Calculated properties

| formula | space group | system | method | remark | result | measured |
|---|---|---|---|---|---|---|
| Pb2Cu2Cr2TeS5 | Pm | - | WC | - | highest spin moment of any atom 3.168 μ_B | - |
| Fe2P2O7 | C2/m | - | HSE06 | - | d_min(O–first shell) 1.516 angstrom; longest center-to-vertex distance in the O coordination polyhedron 1.558 angstrom | - |
| Hf2VSe4Te2 | C2/m | at 3 GPa | r2SCAN+D3(BJ) | - | cell length a 13.90 angstrom; lattice parameter b 3.650 angstrom; c-axis length 8.711 angstrom; D_calc 7.647 g cm⁻³; average nearest-neighbor distance ⟨dNN⟩ 2.629 angstrom; d_min(Se–first shell) 2.548 angstrom | - |
| Zr₂Ag | I4/mmm, tetragonal | - | EAM (force field) | doubtful: it relaxed to a cell whose proportions differ from the given one's by over 8% | V/N 21.4 Å³/atom | volume 21.08 Å³/atom (diffraction) |
| rutile tungsten dioxide | - | -0.5% (100) biaxial strain | HSE06 | - | computed bandgap 0.00 eV | - |
| BaSrO₄ | C2/m, monoclinic | P = 12 GPa | evGW@r2SCAN | - | strong-absorption onset (α = 10 μm⁻¹) 8.999 eV; reflectivity at 589 nm 8.772 %; 589 nm refractive index 1.842; k at 589 nm 0.000; 193 nm refractive index 2.089; k at 193 nm 0.017 | - |
| CsKOsO₄ | I4̄, tetragonal | cell parameters taken from CsRbOsO₄ | PBEsol | - | average nearest-neighbor distance ⟨dNN⟩ 2.103 angstrom; mean distance d_avg of the 4 nearest atoms from the K site 2.676 angstrom | - |
| MgZrIrCo | F4̄3m, cubic | - | LDA | - | N(E) within ~0.4 eV of EF 0.505 states/eV per atom | - |
| C₁₀H₈I₂N₂Pd | C2/c, monoclinic | - | MACE-MPA-0 (machine-learned potential) | doubtful: it includes the strain energy of another functional's geometry | E_f -0.09 eV atom⁻¹ | - |
| Ga3Sb2 | R-3m | - | r2SCAN-L | - | N(E) within ~0.2 eV of EF 0.456 states/eV per atom | - |
| NaCdF₃ | Pm3̄m, cubic | - | PBEsol | - | 193 nm refractive index 1.479; k at 193 nm 0.486; direction-averaged n(0) 1.497; Δn (ne − no) 0.000 | - |
| VMo₂O₈ | C2/m, monoclinic | cell parameters taken from TaMo₂O₈ | LDA | - | magnetic moment 0.08 μ_B/atom | - |
| ZrAuSb | Pnma | - | r2SCAN | - | E_f -0.48 eV atom⁻¹ | - |
| Cs₂PbZn₂S₄ | C2/m, monoclinic | - | HSE06 | - | computed bandgap 2.36 eV | - |
| Cd₂MgSe₃ | Immm, orthorhombic | - | SCAN+rVV10 | - | computed minimum direct band gap 0.355 eV | - |
| Ru₂NiPtSi₂ | P4/mmm, tetragonal | - | optB86b-vdW | - | V/N 12.9 Å³/atom | - |